First-principles data

[DFT-r2SCAN] MnPt4 (space group I4/m): mean atomic volume = 15.1 Å^3/atom
[DFT-r2SCAN] Ba3Sr4O7 (space group Immm), (105) surface: surface energy γ = 0.57 J/m^2
[r²SCAN+rVV10] YCuTe2 (space group P3m1): net magnetic moment μ = 0.00 μ_B/atom
[RPBE] NbPd6Al (space group P4/mmm) (remark: −1.76 eV on another face): E_ad of S using RPBE = -2.121 eV
[r²SCAN+rVV10] AgCdGaTe3 (space group C222): bulk modulus B = 47 GPa
[r²SCAN+rVV10] CdSe (space group Fm-3m), no spin: mean atomic volume = 22.6 Å^3/atom; vs expt.: CdSe (P63mc): volume = 28.05 Å³/atom (diffraction)
[r²SCAN+rVV10] K2PbO2 (space group P-1), (01-1) surface: electron affinity χ from a semilocal functional = 1.45 eV, semilocal IP = 3.62 eV
[r²SCAN+rVV10] Zr5GeSb3 (space group P63/mcm): bulk modulus B = 125 GPa
[DFT-r2SCAN] TaWB (space group Cmcm), (150) surface: surface energy γ = 3.17 J/m^2
[the study of adsorption in HSE06 (starting from r²SCAN's structures)] high-temperature hexagonal barium aluminate, (0001) surface: HSE06 ΔE_ads(F) = -0.91 eV
[DFT-r2SCAN] C-type lutetia, spin-restricted: density = 9.51 g/cc, atomization energy per atom = 7.30 eV atom⁻¹; vs expt.: Lu2O3 (cubic, Ia-3): density = 9.42 g/cm³ (293 K)
[r²SCAN+D4] HfSiTe (space group P4/nmm): net magnetic moment μ = 0.00 μ_B/atom